First-principles data

* hexagonal close-packed nickel: LDA D(E) averaged from about 0.2 eV below to about 0.2 eV above E_F 1.915 states/eV per atom, average Fermi velocity 2.061 10⁵ m/s, electron spin polarization in an energy window around E_F -83.20 %, largest atomic spin magnetic moment 0.648 μ_B, ΔE vs. FCC 26.75 meV/atom; vs experiment: Ni (fcc, Fm-3m): ordered moment 0.6 μB (for Ni, 0 K, neutron diffraction)
* PdNiZn2 (P4/mmm), uniaxial strain ε = +0.8% along [110]: PBE D(E) averaged from about 0.2 eV below to about 0.2 eV above E_F 0.401 states/eV per atom, average Fermi velocity 5.976 10⁵ m/s, E_strain 0.308 meV/atom, axial stress under uniaxial loading (tensile positive) 1.177 GPa
* Au2In (P63/mmc): WC D(E) averaged from about 0.2 eV below to about 0.2 eV above E_F 0.269 states/eV per atom
* fcc iridium (Fm-3m), at 4.5 GPa: RPBE D(E) averaged from about 0.2 eV below to about 0.2 eV above E_F 0.967 states/eV per atom, average Fermi velocity 7.554 10⁵ m/s, intraband plasma frequency ω_p (isotropic average) 10.41 eV, directionally averaged resistivity–mean free path product 3.735 10⁻¹⁶ Ω m²; vs experiment: Ir (Fm-3m): product of resistivity and mean free path 3.8 10⁻¹⁶ Ω m² (film, 295 K, by Fuchs' model, Fuchs-Sondheimer fit of resistivity against thickness)
* ZrCo2 (Fd-3m): PBEsol D(E) averaged from about 0.2 eV below to about 0.2 eV above E_F 1.233 states/eV per atom
* Ti2Co3Al3 (P-4m2), under biaxial strain of +1.5% in the (001) plane, other dimensions fixed: PBE D(E) averaged from about 0.2 eV below to about 0.2 eV above E_F 1.024 states/eV per atom, E_strain 5.558 meV/atom, average in-plane stress (tensile positive) 4.580 GPa
* Au3CuSn4 (P2/m), uniaxial strain ε = +3% along [001]: PBEsol D(E) averaged from about 0.2 eV below to about 0.2 eV above E_F 0.342 states/eV per atom, E_strain 2.080 meV/atom, axial stress under uniaxial loading (tensile positive) 1.162 GPa
* Hf3VWC5 (R3m), with the lattice vectors of Ti3VWC5: AM05 D(E) averaged from about 0.2 eV below to about 0.2 eV above E_F 0.280 states/eV per atom
* Pd3Cu3Sn2 (R-3m), at 16 GPa: r2SCAN D(E) averaged from about 0.2 eV below to about 0.2 eV above E_F 0.256 states/eV per atom
* AuAl (P21/m): PBE D(E) averaged from about 0.2 eV below to about 0.2 eV above E_F 0.273 states/eV per atom
* Cr2Fe2C (P4/mmm): vdW-DF (remark: doubtful) D(E) averaged from about 0.2 eV below to about 0.2 eV above E_F 0.931 states/eV per atom
* TaMoS2Se2 (P-6m2): r2SCAN D(E) averaged from about 0.2 eV below to about 0.2 eV above E_F 0.466 states/eV per atom
* BiGaN2 (P3m1), with the lattice vectors of InGaN2: PBEsol D(E) averaged from about 0.2 eV below to about 0.2 eV above E_F 0.132 states/eV per atom
* YPtGa (P-62m): LDA D(E) averaged from about 0.2 eV below to about 0.2 eV above E_F 0.657 states/eV per atom
* Sr2TiNbSe6 (P4/mmm): LDA (remark: doubtful) D(E) averaged from about 0.2 eV below to about 0.2 eV above E_F 0.408 states/eV per atom
* Pd3Pt3Si2 (Pmmm): BLYP D(E) averaged from about 0.2 eV below to about 0.2 eV above E_F 0.305 states/eV per atom